Computed values

Rb3TaO8 in I-42m / LDA / unit cell dimension a 6.938 Å / lattice parameter c 7.661 Å; vs observed: a = 7.062 Å (single crystal, 293 K, single-crystal X-ray diffraction)
Hf8C5 in R-3m / revTPSS / density of states within about 0.4 eV of the Fermi energy 0.401 states/eV per atom
Ga3P2As in I-4m2, V_As[0] center, supercell size: 30 atoms / LDA / average outward displacement of the defect's nearest neighbors -0.366 Å / maximum change in position of a host atom 0.434 Å
TiVGe4 in F222 / SevenNet-l3i5 (machine-learned potential) (remark: without LO-TO splitting) / maximum zone-center phonon frequency (no LO-TO splitting) 329 cm-1
t-HfO2, V_Hf[0] center, Hf-rich case, periodic cell with 24 atoms / AM05 (remark: doubtful: it includes the strain energy of another functional's geometry) / energy of formation 16.78 eV
GeBi2Te4 in R-3m, two-dimensional (2D) nanosheet, thickness of 2 layers / LDA / cleaving energy 0.34 J/m2
Pt2CuAl in P4/mmm, In_Al center, on 1 of 8 sublattice sites / LDA / density of states within about 0.4 eV of the Fermi energy 0.212 states/eV per atom
TiSi3C4 in P3m1, In_Si center (site 1 of 3), on 1 of 12 sublattice sites / PET-OMAD-S (machine-learned potential) / ΔE_sub 3.99 eV
Mg7Ge7C2N12 in R-3, two solute atoms far from each other / PBE+D3(BJ) / calculated widest DOS gap near the Fermi level E_F 1.934 eV / calculated HOMO-LUMO energy gap ΔE_HL 0.000 eV
Zn5S4Te(100) surface in I-4m2, 7.8 Å slab / GGA-PBE (remark: doubtful: the cells may differ in a second way, such as a distortion that only some of them made, so their differences needn't come from the stated change) / electron affinity 3.57 eV
B11 TiAg in P4/nmm, (100) surface, 8.6 Å film / EAM (force field) / surface energy γ 1.30 J/m2
Li4AgCuBi2 in R3m / GGA-PBEsol / ΔE_f -0.34 eV atom⁻¹